DFT results

In the lab, unstrained ZnS (F-43m) shows a volume of 19.09 Å³/atom (diffraction). When sphalerite (zinc sulphide) (ε$_{biax}$ = -1.2% in the (001) plane) is calculated with LDA, the volume is 18.5 Å³/atom. Experiment gives unstrained AuSn2 (Pbca) a volume of 23.72 Å³/atom (diffraction). When ε-AuSn$_{2}$ (ε$_{biax}$ = +0.75% in the (001) plane) is calculated with PET-MAD-S 1.6 (machine-learned potential), the volume is 25.0 Å³/atom. We ran PET-OMAD-S (machine-learned potential) on MgTlH3 (Pm-3m) (+2% biaxial strain in the (110) plane) and found that its volume is 12.9 Å³/atom. When monoclinic Co$_{2}$AgPd (P2/m, #10) (uniaxial [001] strain of +1%) is calculated with EAM (force field), the volume is 13.8 Å³/atom. We ran MACE-MPA-0 (machine-learned potential) on tetragonal TaNiAl$_{2}$ (I4/mmm, #139) (remark: doubtful: it relaxed to a cell whose proportions differ from the given one's by over 8%) and found that its volume is 14.2 Å³/atom. Experiment gives unstrained PbZrO3 (Amm2) a volume of 14.36 Å³/atom (diffraction). We ran PBEsol on orthorhombic PZO (Amm2, #38) (ε$_{biax}$ = +3% in the (100) plane) and found that its volume is 15.0 Å³/atom. We ran PBEsol on monoclinic Pt$_{2}$Ni$_{2}$SiGe$_{3}$ (Pm, #6) (ε$_{biax}$ = -3% in the (001) plane) and found that its volume is 14.0 Å³/atom. When orthorhombic BiSbSe$_{4}$ (Cmmm, #65) is calculated with PBEsol, the volume is 29.8 Å³/atom. We ran MACE-MPA-0 (machine-learned potential) on tetragonal BaAl$_{2}$TiO$_{6}$ (P4/mmm, #123) and found that its volume is 10.7 Å³/atom. We ran PBEsol on Ga5AlN6 (Cm) and found that its volume is 11.2 Å³/atom. When tetragonal BaPd$_{2}$Sb$_{2}$ (P4/mmm, #123) (ε$_{biax}$ = +1% in the (001) plane) is calculated with r2SCAN, the volume is 26.1 Å³/atom. When orthorhombic Zr$_{2}$SiGeO$_{8}$ (Imm2, #44) is calculated with LAK, the volume is 10.9 Å³/atom. We ran MACE-MPA-0 (machine-learned potential) on trigonal InGa$_{3}$Sb$_{4}$ (P3m1, #156) and found that its volume is 31.3 Å³/atom. In experiments on Cs2LiYCl6 (Fm-3m), the volume is 28.82 Å³/atom (diffraction). When tetragonal CLYC (I4/mmm, #139) is calculated with PBEsol, the volume is 27.8 Å³/atom. When monoclinic GaAlSb$_{2}$ (Cm, #8) (uniaxial [100] strain of +1.2%) is calculated with PBEsol, the volume is 29.1 Å³/atom. We ran r2SCAN+D3(BJ) on rhombohedral Cd$_{6}$SSe$_{5}$ (R3, #146) and found that its volume is 27.8 Å³/atom.